compound & space group & system & measured & theory & remark & result \\
\hline
hexagonal MoSTe & #186 & - & - & PBE+D3(BJ) & - & hole effective mass (harmonic mean over directions) 0.902 m_e \\
trigonal TiSiC$_2$ & #156 & Bi substituting for Si ($\mathrm{Bi_{Si}}$) (site 4 of 4), substituted fraction x = 1/12 & - & DFT (PBEsol) & doubtful: it includes the strain energy of another functional's geometry & substitution energy 3.55 eV \\
monoclinic hafnium vanadium selenide (Hf$_3$VSe$_8$) & #12 & 2D form, 2-layer stack & - & PBE+rVV10L & doubtful & E$_{vac}$ − E$_F$ 5.28 eV \\
orthorhombic hafnium niobium titanium carbide (Hf$_2$NbTi$_2$C$_5$) & #44 & (010) facet, slab thickness = 8.9 Å & - & DFT (PBEsol) & - & theoretical energy band gap 0.00 eV \\
Ni & Fm-3m & - & ordered moment 0.62 μB (for Ni, neutron scattering) & DFT (PBE) & - & N(E) within ~0.2 eV of E$_F$ 1.660 states/eV per atom; average Fermi velocity 2.860 10⁵ m/s; spin polarization ratio near the Fermi energy -79.17 %; largest on-site spin moment 0.717 μ_B \\
cubic BaSrTiNbO$_6$ & #216 & - & - & DFT (PBE) & - & average volume per atom 13.4 A^3/atom \\
trigonal Ti$_3$CN$_2$ & #164 & neutral C vacancy ($\mathrm{V_{C}}$), supercell size: 24 atoms & - & revPBE & - & N(E) within ~0.4 eV of E$_F$ 0.396 states/eV per atom \\
titanium ruthenium silicide (TiRuSi) & - & (001)-cut slab, about 7 Å thick, orientation given in the ordered crystal's axes, with carbon in place of the outermost silicon & - & DFT (PBEsol) & - & E$_{vac}$ − E$_F$ 2.72 eV \\
L10 CuNi & #123 & - & - & CHGNet 0.3.0 (machine-learned potential) & - & mixing enthalpy (reference states: Ni and Cu, both in space group Fm-3m) 10.59 meV per atom \\
cubic lithium rhodium arsenide (LiRh$_2$As) & #225 & (110) facet, slab thickness = 4.1 Å & - & r2SCAN+rVV10 & - & N(E) within ~0.2 eV of E$_F$ 0.644 states/eV per atom \\
hexagonal MoSeTe & #186 & 2D form, 2-layer stack & - & PBE+D3(BJ) & doubtful & valence band maximum below the vacuum level 4.18 eV \\
orthorhombic ordered GaP$_{0.2}$As$_{0.4}$Sb$_{0.4}$(100) surface & #44 & slab thickness = 4.2 Å & - & DFT (PBE) & - & valence band maximum below the vacuum level 5.13 eV \\
trigonal ordered Sn$_{0.25}$Ge$_{0.75}$ & #156 & neutral Sn vacancy ($\mathrm{V_{Sn}}$), 36-atom supercell, Ge-rich conditions & - & DFT (PBEsol) & - & ΔE$_f$ 1.94 eV \\
V2MnFe & P4/mmm & (110) surface, 4.0 Å film & - & r2SCAN meta-GGA & doubtful & E$_{vac}$ − E$_F$ 4.45 eV \\
MnFeAlGaF10 & Cm & - & - & DFT (PBE) & - & bulk modulus K 91 GPa \\
monoclinic ordered In$_{0.25}$Ga$_{0.5}$Al$_{0.25}$As & #8 & - & - & PET-OMAD-S (machine-learned potential) & - & average volume per atom 24.1 A^3/atom \\